First-principles data

Cd₆S₃SeTe₂ [P3m1, no. 156]
functional: PET-OMAD-S (machine-learned potential)
formation energy: -0.50 eV/atom

RhHf [Cmcm, no. 63]
functional: WC
remark: doubtful: it includes the strain energy of another functional's geometry
formation energy: -0.85 eV/atom
measured: RhHf (Pm-3m): formation enthalpy -192 kJ/mol, or -0.996 eV per atom (give or take 0.023)

AlRbSi [P-6m2, no. 187]
functional: GAM
formation energy: 0.45 eV/atom

Ba₂OS [R-3m, no. 166]
functional: r2SCAN
formation energy: -2.53 eV/atom

TiZr₂HfN₂ [Amm2, no. 38]
functional: AM05
remark: doubtful: it includes the strain energy of another functional's geometry
formation energy: -1.32 eV/atom

Al₂LiSc₃ [P4/mmm, no. 123]
functional: PBEsol
formation energy: -0.28 eV/atom

Hf3TaCN3 [P3m1]
functional: HSE06
remark: doubtful: it includes the strain energy of another functional's geometry
formation energy: -1.37 eV/atom

Sn₆Zr [Fm-3m, no. 225]
functional: HSE06
remark: doubtful: it includes the strain energy of another functional's geometry
formation energy: -0.01 eV/atom